First-principles data

HSE06 run on Ba3ZnO4 (space group R-3c) finished: calculated E_gap = 3.46 eV
GW (G0W0@HSE06) run on monoclinic Nb2GeO6 (space group No. 15) finished: calculated E_gap = 3.47 eV
LAK run on orthorhombic CuAuPtSc (space group No. 47) finished: calculated E_gap = 0.00 eV
HSE06 run on monoclinic TiOF2 (space group No. 15) finished: calculated E_gap = 3.80 eV [measured: TiOF2 (cubic, Pm-3m): band gap 2.97 eV (powder, UV-Vis diffuse reflectance)]
HSE06 run on KCaPO4 (space group P21/c) finished: calculated E_gap = 6.01 eV
HSE06 run on triclinic ordered Hf0.5Ti0.5MoO5 (space group No. 2) finished: calculated E_gap = 3.81 eV
r2SCAN+D3(BJ) run on triclinic C3H5N9 (space group No. 2), (001) in-plane biaxial strain of +2% finished: calculated E_gap = 3.55 eV
HSE06 run on double perovskite Ba2CdWO6 (space group Fm-3m) finished: calculated E_gap = 4.62 eV
HSE06 run on rhombohedral KNCO (space group No. 160) finished: calculated E_gap = 5.78 eV
PBEsol run on tetragonal Ni4Pt4RuFe (space group No. 99), (110) in-plane biaxial strain of +0.75% finished: calculated E_gap = 0.00 eV
r2SCAN run on rhombohedral Nb2V3 (space group No. 166) finished: calculated E_gap = 0.00 eV
PBEsol run on tetragonal Ir4Mn5 (space group No. 139) (remark: not the ground state; doubtful) finished: calculated E_gap = 0.00 eV
HSE06 run on post-aragonite CaCO3, under 4 GPa pressure finished: calculated E_gap = 6.32 eV
PBEsol run on monoclinic Zn2Cu9 (space group No. 12) finished: calculated E_gap = 0.00 eV
PBEsol run on hexagonal SiO2 (space group No. 182) finished: calculated E_gap = 5.52 eV [measured: SiO2 (phase not stated): band gap 9.0 eV (indirect)]
TM run on D03 SnCu3, under 4 GPa pressure finished: calculated E_gap = 0.00 eV [measured: SnCu3 (Cmcm) at ambient pressure: band gap 0 eV (metallic, no gap)]
HISS run on orthorhombic CuIrO4 (space group No. 65) (remark: doubtful) finished: calculated E_gap = 0.25 eV
PBEsol+DMFT run on tetragonal Ni9Co2Mn (space group No. 123) finished: calculated E_gap = 0.00 eV
PBEsol run on monoclinic CdLi2Te2 (space group No. 11) finished: calculated E_gap = 0.95 eV
PBEsol run on beta-MoB (space group No. 63), (100) in-plane biaxial strain of +0.5% finished: calculated E_gap = 0.00 eV [measured: unstrained MoB (β, Cmcm): band gap 0 eV (metallic, no gap)]
PBEsol run on trigonal Li2ErLaSi2 (space group No. 164), cell parameters taken from LaErCu2Si2 finished: calculated E_gap = 0.00 eV
HISS run on tetragonal Ga3LaMg4 (space group No. 123) finished: calculated E_gap = 0.00 eV
DD-r2SCANH run on monoclinic ZnN6 (space group No. 5), (001) in-plane biaxial strain of -2% finished: calculated E_gap = 6.69 eV
HSE06 run on rhombohedral Cd3Sn2S3Se2 (space group No. 160) finished: calculated E_gap = 1.00 eV
MS-PBEl run on hexagonal CrTiB4 (space group No. 191), cell parameters taken from MnCrB4 finished: calculated E_gap = 0.00 eV
HSE06 run on TiO2 (space group P63/mmc) finished: calculated E_gap = 5.00 eV [measured: TiO2 (TiO2(B)): band gap 3.0 eV (n-type)]
HSE06+D3(BJ) run on triclinic C14H14N4O6 (space group No. 2), +3% [100] uniaxial strain, lateral dimensions fixed finished: calculated E_gap = 3.52 eV
TM run on Fe2P-type Pd2Si finished: calculated E_gap = 0.00 eV [measured: band gap 0 eV (a metal, no gap)]
HSE06 run on orthorhombic PbSiGe2 (space group No. 38), uniaxial strain ∥ [100]: +1.6% finished: calculated E_gap = 0.00 eV
PBEsol run on Mn3Si (space group Pm-3m) finished: calculated E_gap = 0.00 eV [measured: Mn3Si (Fm-3m): band gap 0 eV (a metal, no gap)]
HISS run on Ba4Ni (space group Pm-3m) finished: calculated E_gap = 0.00 eV
r2SCAN run on monoclinic NiPt4Co2Fe (space group No. 10), (100) in-plane biaxial strain of -1% finished: calculated E_gap = 0.00 eV